Simulation summary

[r²SCAN] Zr3SbO8 (P1): volume = 12.2 Å³ per atom
[r²SCAN+rVV10] Cs2InAsTe (Pmna): volume = 42.3 Å³ per atom
[r²SCAN+rVV10] O₁₂ScY₇ (C2/c, No. 15): volume = 14.4 Å³ per atom
[r²SCAN] Sc4CO3 (Pm-3m): volume = 11.4 Å³ per atom
[r²SCAN] BeCu₁₃O (P3̄m1, No. 164): volume = 11.4 Å³ per atom
[r²SCAN] B₃Pt₄ (C2/c, No. 15): volume = 12.6 Å³ per atom
[HSE06+D3] Bi₄CuLu₂Mg₂Ni (R3m, No. 160): volume = 23.1 Å³ per atom
[vdW-DF-cx] ScO(OH) (R-3m): volume = 9.6 Å³ per atom
[r²SCAN+rVV10] CdZn7P16 (Pc): volume = 19.9 Å³ per atom
[r²SCAN+U] B₂BiFeO₆ (R3̄, No. 148): volume = 10.8 Å³ per atom
[r²SCAN] IrRu (P6̄m2, No. 187): volume = 13.8 Å³ per atom
[r²SCAN] L12 InZr₃: volume = 22.3 Å³ per atom; vs measured: volume 22.18 Å³/atom (diffraction)
[r²SCAN] Bi₄Br₉Ca₁₂K₃Se₃ (R32, No. 155): volume = 31.7 Å³ per atom
[optB86b-vdW] TaTe₂ (R3̄c, No. 167): volume = 28.1 Å³ per atom; vs measured: TaTe2 (C2/m): volume 26.32 Å³/atom (diffraction)
[r²SCAN+rVV10] HgPo (F4̄3m, No. 216): volume = 38.0 Å³ per atom; vs measured: HgPo (Fm-3m): volume 30.52 Å³/atom (diffraction)
[HSEsol] BeO₉Si₄ (C2, No. 5): volume = 11.8 Å³ per atom
[r²SCAN+rVV10] In₃Te₄ (R3̄m, No. 166): volume = 31.0 Å³ per atom
[r²SCAN] Heusler GeLiNi₂ (Fm3̄m, No. 225): volume = 11.1 Å³ per atom
[r²SCAN+rVV10] CuHgITe (Pna2₁, No. 33): volume = 30.6 Å³ per atom
[GGA-PBEsol] Na₄NbO₆Y (C2, No. 5): volume = 12.6 Å³ per atom
[r²SCAN+rVV10] BeSb₂ (C2/c, No. 15): volume = 26.0 Å³ per atom
[HSE] Ca₄HfO₁₂Ti₃ (P2₁/c, No. 14): volume = 11.5 Å³ per atom
[r²SCAN+rVV10] In4SbTe3 (I4/mmm): volume = 29.0 Å³ per atom
[r²SCAN+rVV10] Zn2Ti3Se2S6 (P43212): volume = 20.5 Å³ per atom
[r²SCAN] BeCu₂SiTe₄ (I4̄, No. 82): volume = 25.0 Å³ per atom
[r²SCAN+rVV10] Cs3Pd4Sn2 (Fmmm): volume = 40.4 Å³ per atom
[r²SCAN] O₅SSeSm₂Zr₂ (C2/m, No. 12): volume = 17.5 Å³ per atom
[r²SCAN] Nb₂Ni₃Pd₃ (P2₁/m, No. 11): volume = 13.8 Å³ per atom
[r²SCAN] pyrochlore O₇Pt₂Tl₂: volume = 12.0 Å³ per atom
[r²SCAN] IrNiP (P4/nmm, No. 129): volume = 13.1 Å³ per atom
[r²SCAN+rVV10] Al₄F₃₀In₄MgPb (P1̄, No. 2): volume = 12.2 Å³ per atom
[r²SCAN] CuSb₃Zr₂ (P2₁/m, No. 11), ISPIN = 1: volume = 22.6 Å³ per atom; vs measured: CuSb3Zr2 (P-4m2): volume 22.51 Å³/atom (diffraction)